MgSn5 (P-62m); LDA (remark: doubtful); density of states within about 0.4 eV of the Fermi energy 0.488 states/eV per atom
La8AuZn2 (C2/m), (010) surface, 7.8 Å film; PET-OMAD-S (machine-learned potential); specific surface energy 0.6 J m-2
MgCu$_2$SiSSe$_3$ (#8); r²SCAN; m$_h$* (harmonic average over directions) 0.517 mₑ
ordered V$_3$Sn$_{0.5}$Ge$_{0.5}$ (#200), Sb$_{Sn}$ defect, on 1 of 4 sublattice sites; r²SCAN; density of states within about 0.4 eV of the Fermi energy 1.210 states/eV per atom
mercury oxide (#15); SevenNet-0+D3(BJ) (machine-learned potential); volume per atom 17 Å^3/atom [lab value: HgO (Imm2): volume 16.13 Å³/atom (diffraction)]
NaAg$_2$Cl$_3$ (1 0 0) (#139), 7.8 Å slab; AM05 (remark: doubtful: it includes the strain energy of another functional's geometry); specific surface energy 0.3 J m-2
BiInS$_3$ (0 0 1) (#62), 19.5 Å slab; r²SCAN; calculated electronic band gap 1.9 eV [lab value: BiInS3 (Pnma): band gap 1.3 eV (film, 500 nm, optical absorption)]
Ta$_3$Mo$_2$Rh (0 1 0) (#65), 13.4 Å slab; vdW-DF-cx; density of states within about 0.2 eV of the Fermi energy 0.874 states/eV per atom
CuRhF6 (P-31c), neutral Cu vacancy, 48-atom cell; HSE06 (remark: doubtful: the cells may be in different spin or electronic states, so their differences needn't come from the stated change); calculated largest gap near E$_F$ 0.815 eV; calculated gap between the highest occupied and lowest unoccupied levels 0.815 eV; largest atomic spin magnetic moment 1.164 Bohr magnetons
Sr2Sb (I4/mmm), (100) surface, 12.4 Å film; r²SCAN; average nearest-neighbor distance 3.376 Å; geometric slab thickness excluding atomic radii 11.08 Å; shortest interatomic contact 3.180 Å
Hf$_5$Ga$_6$ (#65), neutral V$_{Hf}$ defect (site 1 of 3), 44 atoms/cell; r²SCAN; density of states within about 0.4 eV of the Fermi energy 0.471 states/eV per atom
MoRh4 (I4/m), (110) surface, 4.3 Å film; r²SCAN; specific surface energy 2.8 J m-2
CaCu$_4$P$_2$ (#166), Pb$_{Cu}$ defect (6-fold site), on 1 of 16 sublattice sites; LDA (remark: doubtful: it includes the strain energy of another functional's geometry); energy of substitution 2.7 eV
ScHf$_2$Si$_2$ (#127); MACE-MPA-0 (machine-learned potential); formation energy from the elements -0.8 eV atom⁻¹
MoRh3Al2 (P4/mmm), (110) surface, 8.1 Å film; vdW-DF-cx (remark: doubtful: it includes the strain energy of another functional's geometry); specific surface energy 2.7 J m-2
In5Ga2As7 (R3m), neutral Ga vacancy (site 2 of 2), 42-atom cell; r²SCAN (remark: doubtful: the moment doesn't fit the electron count, so bands are partly filled on this k-mesh); net spin magnetic moment per cell 1.222 Bohr magnetons; largest atomic spin magnetic moment 0.246 Bohr magnetons
Hf3TiO8 (Pm), La substituting for Hf (site 3 of 3), 1 in 12; HSE06 (remark: doubtful: two programs disagree under PBEsol); energy of substitution 3.1 eV
La$_2$AgCu (#26); r²SCAN; volume per atom 27 Å^3/atom
wolframite-type magnesium tungsten oxide, Ir$_{W}$ defect, on 1 of 8 sublattice sites; HSE06; calculated largest gap near E$_F$ 2.371 eV; calculated gap between the highest occupied and lowest unoccupied levels 2.371 eV; net spin magnetic moment per cell 3 Bohr magnetons [lab value: undoped MgWO4 (wolframite, P2/c): band gap 4.06 eV (direct, optical absorption)]
Pb$_4$CdS$_5$ (#71); r²SCAN; volume per atom 25 Å^3/atom
La2Pd3InSi4 (P-4m2), neutral Si vacancy (site 3 of 3), 30-atom cell; PBEsol; density of states within about 0.4 eV of the Fermi energy 0.401 states/eV per atom
ordered PbSe$_{0.4}$Te$_{0.6}$ (#139); mBEEF (remark: doubtful: it includes the strain energy of another functional's geometry); formation energy from the elements -0.4 eV atom⁻¹
pentacopper silicide (#189), neutral V$_{Si}$ defect, 36 atoms/cell; HSE06; density of states within about 0.4 eV of the Fermi energy 0.233 states/eV per atom
Ag2SbTe2Se (Cm), neutral Se vacancy, 36-atom cell, from the pure elements; PBEsol; formation energy 0.6 eV